First-principles data

perovskite YGaO3
functional: AFQMC on the volume (with the RPA's size correction and r²SCAN's curve)
bulk modulus from auxiliary-field quantum Monte Carlo: 198 GPa
AFQMC atomic volume: 10.98 Å³ per atom

Zn2InAsN4 (space group Pmn21)
functional: AFQMC on the volume (with the RPA's size correction)
bulk modulus from auxiliary-field quantum Monte Carlo: 157 GPa
AFQMC atomic volume: 12.38 Å³ per atom
auxiliary-field quantum Monte Carlo correction to the volume: 0.3 %

zavaritskite (BiOF)
functional: AFQMC on the volume (with the RPA's size correction)
bulk modulus from auxiliary-field quantum Monte Carlo: 102 GPa
AFQMC atomic volume: 14.33 Å³ per atom
auxiliary-field quantum Monte Carlo correction to the volume: -1.2 %
observed: volume 14.57 Å³/atom (diffraction)

Al2W3N6 (space group P6322)
functional: AFQMC on the volume (with the RPA's size correction)
bulk modulus from auxiliary-field quantum Monte Carlo: 277 GPa
AFQMC atomic volume: 9.66 Å³ per atom
auxiliary-field quantum Monte Carlo correction to the volume: -0.4 %

NaCl-type CaTe
functional: AFQMC on the volume (with the RPA's size correction and r²SCAN+rVV10's curve)
bulk modulus from auxiliary-field quantum Monte Carlo: 40 GPa
AFQMC atomic volume: 32.37 Å³ per atom
observed: bulk modulus 42 GPa (NaCl type, mean cation polyhedral modulus, equals crystal's by symmetry), volume 31.93 Å³/atom (diffraction)

Th3P2N2 (space group R-3m)
functional: AFQMC on the volume (with the RPA's size correction)
bulk modulus from auxiliary-field quantum Monte Carlo: 126 GPa
AFQMC atomic volume: 21.80 Å³ per atom
auxiliary-field quantum Monte Carlo correction to the volume: -1.2 %